DFT results

Calculations on NbFe2Rh3 in P-62m with r2SCAN meta-GGA yield a volume of 13.9 Å³ per atom. Calculations on Tl4TiO4 in P21/c with r2SCAN+rVV10 yield a volume of 21.9 Å³ per atom. Experimentally, InVO4 (Cmcm) has a volume of 13.53 Å³/atom (diffraction). Calculations on InVO4 in P21 with r2SCAN meta-GGA yield a volume of 10.6 Å³ per atom. With r2SCAN+U, we obtain for NiCo2F8 in P1 a volume of 13.4 Å³ per atom.